{"compound": "MnNi6Ge", "space_group": "P4/mmm", "method": "r²SCAN", "volume [Å³ per atom]": 11.1}
{"compound": "CsCl-type ZrZn", "measured": "volume = 18.56 Å³/atom (diffraction)", "method": "r²SCAN", "volume [Å³ per atom]": 18.4}
{"compound": "La2NiGa8", "space_group": "P4/mmm", "method": "r²SCAN", "volume [Å³ per atom]": 19.9}
{"compound": "BaAl2", "space_group": "Imma", "method": "r²SCAN", "volume [Å³ per atom]": 27.2}
{"compound": "Sr2GeS4", "space_group": "Ama2", "method": "r2SCAN+rVV10", "volume [Å³ per atom]": 25.4}
{"compound": "AgGaAl", "space_group": "I4mm", "method": "r²SCAN", "volume [Å³ per atom]": 16.8}
{"compound": "Nb3Cr3N", "space_group": "Fd-3m", "method": "r²SCAN", "volume [Å³ per atom]": 13.4}
{"compound": "YBi2TaO7", "space_group": "Imma", "method": "r²SCAN", "volume [Å³ per atom]": 14.3}